DFT results

| formula | space group | method | enthalpy of formation [eV atom⁻¹] | experiment |
|---|---|---|---|---|
| Hf12TlPbGe4C6 | No. 174 | r2SCAN meta-GGA | -0.82 | - |
| CsAgTe | No. 2 | r2SCAN+rVV10 | -0.75 | - |
| CuSb | No. 164 | r2SCAN meta-GGA | 0.24 | - |
| Ba2Ge4MoSi3O18 | No. 6 | r2SCAN meta-GGA | -2.45 | - |
| NaCuO | No. 139 | r2SCAN meta-GGA | -1.10 | - |
| ZnGa2GeAs4 | No. 112 | r2SCAN+rVV10 | -0.32 | - |
| BeZnGe2As4 | No. 7 | r2SCAN meta-GGA | -0.22 | - |
| Ti2Rh3GeSb3 | No. 156 | DFT (PBEsol) | -0.63 | - |
| TaIr2 | No. 65 | r2SCAN meta-GGA | -0.72 | - |
| Zr4SnB2N2 | No. 186 | r2SCAN meta-GGA | -1.33 | - |
| moly disilicide | No. 70 | r2SCAN meta-GGA | -0.38 | MoSi2 (I4/mmm): formation enthalpy -132 kJ/mol (298 K, Knudsen effusion) |
| cesium vanadium trioxide | No. 57 | r2SCAN+rVV10 | -2.59 | - |